DFT results

PBEsol predicts that cubic Ti₂MoIr [#225] has a calculated band gap of 0.0 eV.
LDA predicts that orthorhombic V₂PBr [#38] has a calculated band gap of 0.0 eV.
In experiments on Ba2ZrTiO6 (alloy, Pm-3m) at ambient pressure, the band gap is 3.3 eV (diffuse reflectance). r²SCANh gives tetragonal Ba₂ZrTiO₆ [#123] (pressurized to 8 GPa) a calculated band gap of 3.7 eV.
r²SCAN predicts that cubic perovskite barium bismuth oxide has a calculated band gap of 0.0 eV.